Simulation summary

1. Hf2RuSi2 (Immm): HSE06 bulk modulus B 193 GPa
2. CdHg2ZnS4 (Cm): HSE06 V/N 24.2 Å^3/atom
3. Li6S2Se (I4/mmm): PBEsol static relative permittivity 7.6
4. AlGeP (R3m): r2SCAN density ρ 3.389 g/cm3, mean distance to the closest neighbouring atom 2.378 Å, lattice constant a 3.910 Å, length of lattice vector c 28.99 Å, mean Ge-site bond distance (CN = 4) 2.421 Å
5. ordered Li3Sb0.75As0.25 (Pm-3m): M08-SO calculated band-gap energy 3.55 eV
6. scandium monogermanide (Cmcm): r2SCAN lattice constant a 4.008 Å, lattice parameter b 10.09 Å, length of lattice vector c 3.770 Å, density ρ 5.124 g/cm3, mean distance to the closest neighbouring atom 2.687 Å, shortest center-to-vertex distance in the Ge coordination polyhedron 2.613 Å [measured: a = 4.007, b = 10.06, c = 3.762 Å (powder, diffraction, on the paper's own axes)]
7. TaNb5Mo4Rh2 (I4/mmm): r2SCAN+SOC formation energy per atom -0.24 eV atom⁻¹
8. ordered In1.5Ga0.5Te3 (R3): SevenNet-0 (machine-learned potential) V/N 32.2 Å^3/atom
9. ZnAl2B6 (P6/mmm): PET-OMat-S (machine-learned potential) formation energy per atom 0.07 eV atom⁻¹
10. Cd3Ag (Cmmm): MS-PBEl density of states N(E) averaged over approximately EF ± 0.4 eV 0.302 states/eV per atom
11. B20 RuGe (P213), -2% uniaxial strain along [001]: SOGGA (remark: without LO-TO splitting) top zone-centre optical mode 309 cm^-1
12. Hg3NCl3 (Pm): PET-OMat-S (machine-learned potential) V/N 26.6 Å^3/atom
13. ZnGa2SnN4 (I-4): PBEsol (remark: doubtful) mean electronic dielectric constant ε∞ 7.309, n_avg (long-wavelength limit, mean over directions) 2.704
14. NbMoSe3Te (P3m1), -2% (0001) biaxial strain: HISS+SOC density of states N(E) averaged over approximately EF ± 0.2 eV 0.356 states/eV per atom
15. Sc3LiAl2 (P4/mmm): r2SCAN+SOC formation energy per atom -0.30 eV atom⁻¹
16. YAgSe2 (P-3m1): PET-OMat-S+D3(BJ) (machine-learned potential) formation energy per atom -1.22 eV atom⁻¹